Benchmark for NdNiSn (Pnma)

Volume: calculated: DFT (r2SCAN) 21.68 Å³/atom; DFT-PBE 21.91 Å³/atom | measured: 21.29 Å³/atom (diffraction)